Computed values

In1 N4 Sc2 Y1 [I4/mmm, #139], uniaxial strain ∥ [100]: +0.75%
functional: PBEsol
lowest optical phonon at the zone centre (negative if imaginary): 127.8 cm⁻¹

TiHfSe4 [P-6m2]
functional: r2SCAN
remark: doubtful
density of states within about 0.2 eV of the Fermi level: 0.170 states/eV per atom

hexagonal close-packed aluminum
functional: SevenNet-l3i5 (machine-learned potential)
volume: 16 Å³/atom
measured: Al (Fm-3m): volume 16.60 Å³/atom (diffraction)

Au1 Co2 In2 Ni1 [P3m1, #156]
functional: SevenNet-0 (machine-learned potential)
lowest optical phonon at the zone centre (negative if imaginary): 47.17 cm⁻¹